First-principles data

With BLYP, we obtain for Hf7W6O30 (space group P3) a near-Fermi-level density of states (DOS, window half-width ≈ 0.4 eV) of 0.187 states/eV per atom. With r²SCAN, we obtain for C₆I₂N₄Se₂ (space group P2₁/c, No. 14) (at 6 GPa) a near-Fermi-level density of states (DOS, window half-width ≈ 0.4 eV) of 0.154 states/eV per atom. Calculations on magnesium nitride chloride (space group P6̄m2, No. 187) with rev-vdW-DF2 yield a near-Fermi-level density of states (DOS, window half-width ≈ 0.4 eV) of 0.722 states/eV per atom. With vdW-DF-C09, we obtain for AuPd (space group Imma, No. 74) (remark: doubtful: the k-mesh, or the interpolation on it, may be too coarse) a near-Fermi-level density of states (DOS, window half-width ≈ 0.4 eV) of 0.878 states/eV per atom. With mBEEF, we obtain for HfNTi₄ (space group C2/c, No. 15) a near-Fermi-level density of states (DOS, window half-width ≈ 0.4 eV) of 0.858 states/eV per atom. With GGA-PBEsol, we obtain for Y₅Zn₃ (space group P6₃/mcm, No. 193) a near-Fermi-level density of states (DOS, window half-width ≈ 0.4 eV) of 1.437 states/eV per atom. Calculations on alpha-titanium aluminum carbide 312 (+4.5% shear deformation between [11̄00] and [0001]) with GGA-PBEsol yield a near-Fermi-level density of states (DOS, window half-width ≈ 0.4 eV) of 0.327 states/eV per atom, a strain energy of 9.712 meV per atom and a τ_shear of 5.514 GPa. With optB88-vdW, we obtain for Al₂IrRh₃W₂ (space group Fmm2, No. 42) a near-Fermi-level density of states (DOS, window half-width ≈ 0.4 eV) of 0.357 states/eV per atom. With mTASK, we obtain for HfFe2Pd9 (space group P4/mmm) (+1% biaxial strain in the (110) plane) a near-Fermi-level density of states (DOS, window half-width ≈ 0.4 eV) of 0.470 states/eV per atom, a spin polarization around the Fermi energy of -19.60 % and a maximum local spin moment of 3.790 μB. Calculations on AlCoPt₆ (space group P4/mmm, No. 123) with r²SCAN yield a near-Fermi-level density of states (DOS, window half-width ≈ 0.4 eV) of 0.726 states/eV per atom and a maximum local spin moment of 2.373 μB. With r²SCAN, we obtain for Nb₈TaZr₃ (space group R3m, No. 160) a near-Fermi-level density of states (DOS, window half-width ≈ 0.4 eV) of 1.463 states/eV per atom. With MGGAC, we obtain for BaNbO₃ (space group P6₃/mmc, No. 194) a near-Fermi-level density of states (DOS, window half-width ≈ 0.4 eV) of 0.211 states/eV per atom. With GGA-PBEsol, we obtain for Hg₂Se₅Sn₄Te (space group P3m1, No. 156) a near-Fermi-level density of states (DOS, window half-width ≈ 0.4 eV) of 0.345 states/eV per atom. Calculations on Ga₅Mn₂ (space group P4/mbm, No. 127) (biaxial ε∥ = -3%, (001) plane) with GGA-PBEsol yield a near-Fermi-level density of states (DOS, window half-width ≈ 0.4 eV) of 0.475 states/eV per atom, a spin polarization around the Fermi energy of -24.45 %, a maximum local spin moment of 2.041 μB and an avg. in-plane stress (+ = tension) of -10.16 GPa. Experimentally, unstrained Ga5Mn2 (P4/mbm) has an ordered moment of 1.777 μB (for Mn, neutron diffraction). Calculations on C14 Cr₂Ti (space group P6₃/mmc, No. 194) (at 6 GPa) with HSE yield a near-Fermi-level density of states (DOS, window half-width ≈ 0.4 eV) of 0.427 states/eV per atom. Calculations on Ag₃Ni₆PdSn₂ (space group P3̄m1, No. 164) (lattice fixed to that of PdNi₆Cu₃Sn₂) with GGA-PBEsol yield a near-Fermi-level density of states (DOS, window half-width ≈ 0.4 eV) of 0.652 states/eV per atom. With r²SCAN, we obtain for Co₃Nb₂NiSi₆ (space group R3m, No. 160) a near-Fermi-level density of states (DOS, window half-width ≈ 0.4 eV) of 0.345 states/eV per atom. With GGA-PBEsol, we obtain for Cs₃NiO₂ (space group P4₂/mnm, No. 136) a near-Fermi-level density of states (DOS, window half-width ≈ 0.4 eV) of 0.466 states/eV per atom, a spin polarization around the Fermi energy of -97.82 % and a maximum local spin moment of 0.747 μB. Calculations on S₆Se₄VZr₄ (space group P3m1, No. 156) with HSE yield a near-Fermi-level density of states (DOS, window half-width ≈ 0.4 eV) of 0.118 states/eV per atom, a spin polarization around the Fermi energy of 67.80 % and a maximum local spin moment of 1.767 μB. Calculations on CaOs₄Sb₁₂ (space group Im3̄, No. 204) (lattice fixed to that of CaFe₄Sb₁₂) with r²SCAN yield a near-Fermi-level density of states (DOS, window half-width ≈ 0.4 eV) of 0.612 states/eV per atom. With HSEsol, we obtain for LaMn₃O₄ (space group Pm3̄n, No. 223) a near-Fermi-level density of states (DOS, window half-width ≈ 0.4 eV) of 0.157 states/eV per atom, a spin polarization around the Fermi energy of -42.45 % and a maximum local spin moment of 4.123 μB. Calculations on Ti4InAs3 (space group P63/mmc) with WC yield a near-Fermi-level density of states (DOS, window half-width ≈ 0.4 eV) of 0.667 states/eV per atom. Calculations on SSe₇TaW₃ (space group P3m1, No. 156) (-1.5% [112̄0] uniaxial strain) with HSE06+D3(BJ) yield a near-Fermi-level density of states (DOS, window half-width ≈ 0.4 eV) of 0.143 states/eV per atom. Calculations on Bi₂CoLa₄ (space group P2₁/m, No. 11) with HSE yield a near-Fermi-level density of states (DOS, window half-width ≈ 0.4 eV) of 0.590 states/eV per atom and an E − E(I4/mmm) of 54.25 meV per atom.